KNaPt(CN)4·3H2O (Cc): theory against experiment

Volume. Measurements give 13.18 Å³/atom (diffraction). Calculations give 12.36 Å³/atom with r2SCAN+rVV10.